First-principles data

According to DFT-HSE06, Cs₄AsI (space group I4₁/amd) has a calculated VBM–CBM gap of 0.6 eV.

According to r2SCAN+rVV10, AsOBr3 (space group Pnma) has an atomic volume of 28 Å3/atom.

According to DFT-r2SCAN, B2 AgSc (space group Pm3̄m) has a net magnetization of 0.0 μB/atom.

At the DFT-r2SCAN level, LuB2O4F (space group Amm2) shows a ρ of 4.72 g cm⁻³ and an atomisation energy per atom of 6.73 eV/atom.

At the DFT-r2SCAN level, Pt₂CsO₆ (space group Fd3̄m) (remark: the magnetic order is undecided) shows a net magnetization of 0.3 μB/atom.

At the DFT-r2SCAN level, AuNaSe (space group I4/m) shows an enthalpy of formation of -0.7 eV/atom.

At the DFT-HSE06 level, strontium fluoride (space group P4₂/mnm) shows an enthalpy of formation of -4.0 eV/atom. When SrF2 (cubic, Fm-3m) is measured, the formation enthalpy is -1233 kJ/mol.

At the DFT-r2SCAN level, Cr₂V₃B₁₂ (space group R3̄m) shows a ρ of 4.69 g cm⁻³, an atomisation energy per atom of 6.12 eV/atom and a DOS at EF of 0.082 per eV per atom.

According to DFT-HSE06, YLiCs₂F₆ (space group Fm3̄m) has a calculated lowest direct bandgap of 9.78 eV.

At the DFT-r2SCAN level, Ir₂NpGe₂ (space group P2₁/m) shows a maximum atomic magnetic moment μ_max of 3.70 μ_B, a saturation magnetic polarisation Js of 0.00 T, a magnitude of the spin polarisation of the Fermi-level density of states of 0.0 % and a min(E_non-FM) − EFM of -9 meV per magnetic atom.

According to DFT-HSE06, GaBe₂PTe₂ (space group P3m1) has a calculated lowest direct bandgap of 2.02 eV.

At the DFT-PBE level, calcium perchlorate (space group Fddd) (compare: mixture) shows a V_atom (PBE) of 13.28 Å3/atom and a PBE formation energy of -0.503 eV/atom. Measurements on Ca(ClO4)2 (Pbca) find a formation enthalpy of -176.09 kcal/mol (298 K). Measurements on Ca(ClO4)2 (Pbca) find a volume of 13.46 Å³/atom (295 K, diffraction).

At the DFT-r2SCAN level, KLaMn2Ge2 (space group P4/nmm) shows a maximum atomic magnetic moment μ_max of 3.94 μ_B, a saturation magnetic polarisation Js of 0.00 T, a magnitude of the spin polarisation of the Fermi-level density of states of 0.0 % and a min(E_non-FM) − EFM of -115 meV per magnetic atom.

According to DFT-HSE06, WC-type zirconium monotelluride has a calculated VBM–CBM gap of 0.0 eV.

At the DFT-r2SCAN level, MoMnB2 (space group I41md) (no spin) shows an enthalpy of formation of -0.3 eV/atom.

According to r2SCAN+rVV10, Mn₂ZnY₂N₄ (space group P3m1) has a maximum atomic magnetic moment μ_max of 3.51 μ_B, a saturation magnetic polarisation Js of 0.00 T and a min(E_non-FM) − EFM of -524 meV per magnetic atom.

At the DFT-r2SCAN level, FeRh3 (space group Pm-3m) shows a maximum atomic magnetic moment μ_max of 3.38 μ_B and a magnitude of the spin polarisation of the Fermi-level density of states of 15 %.

At the DFT-PBE level, manganese(II) chloride (space group R3̄m) shows a maximum atomic magnetic moment μ_max of 4.35 μ_B, a saturation magnetic polarisation Js of 0.00 T and a min(E_non-FM) − EFM of -17 meV per magnetic atom.

At the DFT-r2SCAN level, ZnCdBa (space group Pnma) shows a ρ of 6.06 g cm⁻³, a formation energy with respect to competing phases of 38 meV atom⁻¹, an atomisation energy per atom of 1.81 eV/atom and a DOS at EF of 0.53 per eV per atom.

At the DFT-r2SCAN level, EuGa2Al2 (space group I4/mmm) shows an enthalpy of formation of -0.5 eV/atom.

At the DFT-r2SCAN level, D022-Mn₃Ge shows a maximum atomic magnetic moment μ_max of 3.72 μ_B, a saturation magnetic polarisation Js of 0.60 T, a magnitude of the spin polarisation of the Fermi-level density of states of 65 % and a min(E_non-FM) − EFM of -139.9 meV per magnetic atom. In experiments on Mn3Ge (I4/mmm), the ordered moment is 3.3 μB (D0_22, for Mn, 298 K, composition Mn3.4Ge, site I, alternative solution) and the saturation magnetisation is 0.09 T (D0_22, 298 K).

At the DFT-r2SCAN level, CuP2O6 (space group C2/c) (remark: the magnetic order is undecided) shows a maximum atomic magnetic moment μ_max of 0.75 μ_B, a saturation magnetic polarisation Js of 0.11 T and a min(E_non-FM) − EFM of 0.0 meV per magnetic atom.

According to DFT-r2SCAN, RuThTe (space group F4̄3m) has a net magnetization of 0.0 μB/atom.

According to DFT-PBE, GaTi₂ (space group P6₃/mmc) has an atomic volume of 16 Å3/atom. Experimentally, it has a volume of 16.15 Å³/atom (diffraction).